Computed values

monoclinic Nb2PtS4Se2 (space group C2/m, no. 12), +1.2% (010) biaxial strain by rVV10 => DOS within ~0.2 eV of E_F 0.190 states/eV per atom, energy difference ΔE with respect to the unstrained lattice 2.062 meV atom⁻¹, mean in-plane stress (negative in compression) 1.269 GPa
cubic BaB6 (barium hexaboride) (space group Pm-3m, no. 221) by rSCAN (remark: doubtful: it includes the strain energy of another functional's geometry) => ΔH_f -0.5 eV per atom; vs measured: formation enthalpy -79.6 kcal/mol (298 K)
monoclinic PdFe3 (space group P2/m, no. 10) by rev-vdW-DF2 => net magnetization 2.1 Bohr magnetons per atom
tetragonal In3Sb2As (space group I4/mmm, no. 139) by r²SCAN => V/N 27 Å³/atom
orthorhombic In2SnGeP4 (space group Fmm2, no. 42), +1.5% (001) biaxial strain by mBEEF => DOS within ~0.2 eV of E_F 0.089 states/eV per atom
NaCrSe2 (space group R-3m) by OFR2 => maximum atom-resolved spin moment 3.032 Bohr magnetons; vs measured: ordered moment 2.36 μB (for Cr, powder neutron diffraction)
trigonal InSc4YN6 (space group P3m1, no. 156) by GGA-PBEsol => c13 98.94 GPa, c33 390.6 GPa, c44 117.5 GPa, ν_VRH 0.228, aggregate compressional wave velocity V_P 8.295 km s⁻¹, transverse wave speed c_T in a polycrystalline solid 4.923 km s⁻¹
monoclinic Mn3SeO8 (space group P2, no. 3) by SevenNet-l3i5 (machine-learned potential) (remark: not the ground state) => V/N 10 Å³/atom
CsRbHgTe (space group P-43m) by PBEsol+D3(BJ) => average electron effective mass 0.36 m_e
rhombohedral CuCo3Mo3 (space group R3m, no. 160), 4 GPa by r²SCAN => net magnetization 0.7 Bohr magnetons per atom
orthorhombic AuAgCa2As2 (space group Pmma, no. 51) by PET-OMAD-S (machine-learned potential) => energy relative to the ordered P-6m2 structure 3.448 meV atom⁻¹
rocksalt germanium monosulfide by LDA => V/N 19 Å³/atom; vs measured: GeS (Pnma): volume 20.54 Å³/atom (diffraction)
rhombohedral Zn4S3Te (space group R3m, no. 160) by HSE => calculated E_g^dir 1.161 eV
tetragonal RhZrHf4 (space group P4/mmm, no. 123), under uniaxial strain of -0.5% in the [001] direction by r²SCAN => DOS within ~0.2 eV of E_F 0.932 states/eV per atom, energy difference ΔE with respect to the unstrained lattice 0.221 meV atom⁻¹, uniaxial stress (+ tensile, − compressive) -0.380 GPa
Rb2KAu3Sb2 (space group R-3m) by MACE-MPA-0 (machine-learned potential) => B_0 22 GPa
TaNbW2Se6Te2 (space group P3m1) by rev-vdW-DF2 => DOS within ~0.4 eV of E_F 0.533 states/eV per atom